DFT results

Within PBEsol, orthorhombic ordered Ga0.8Al0.2As (No. 44) is found to have a volume of 23.0 Å³/atom.

monoclinic Ag2GeTe3 (No. 9) was studied in SevenNet-0 (machine-learned potential), where its volume equals 32.4 Å³/atom.

Within r2SCAN+D3(BJ), orthorhombic NbV3Se8 (No. 44) is found to have a volume of 21.0 Å³/atom.

Within LDA, tetragonal Ca2MgInO (No. 123) is found to have a volume of 19.5 Å³/atom.

Within r2SCAN, triclinic Mg2ZnCoF8 (No. 2) is found to have a volume of 11.1 Å³/atom.

Within r2SCAN+rVV10, Mo2P (I4/mcm) is found to have a volume of 13.9 Å³/atom.

cubic Sr2HgGe (No. 225) was studied in PET-OMAD-S (machine-learned potential), where its volume equals 28.6 Å³/atom.

orthorhombic Ti5Co6Ni (No. 71) was studied in r2SCAN, where its volume equals 12.3 Å³/atom.

Within r2SCAN, Na3YCl6 (R-3) is found to have a volume of 26.4 Å³/atom. Experimentally, Na3YCl6 (P21/c) has a volume of 25.23 Å³/atom (293 K, diffraction).

tetragonal Ni4MnFe3 (No. 139) was studied in LDA, where its volume equals 10.3 Å³/atom.

Within r2SCAN, cubic Nb3Se (No. 223) is found to have a volume of 16.9 Å³/atom.

Within r2SCAN, monoclinic Au7Ag5 (No. 12) is found to have a volume of 17.4 Å³/atom.

Within PBEsol, AuCd-type NbPt is found to have a volume of 15.9 Å³/atom.

Within MACE-MPA-0 (machine-learned potential), monoclinic KO3Cl is found to have a volume of 19.1 Å³/atom. Experimentally, KO3Cl (P21/m) has a volume of 17.05 Å³/atom (diffraction).

Within PET-OMAD-S (machine-learned potential), cubic ordered V6MoSi0.5Ge0.5 (No. 202) is found to have a volume of 13.3 Å³/atom.

Within HSE06, orthorhombic CuInSnSe4 (No. 74) is found to have a volume of 24.2 Å³/atom.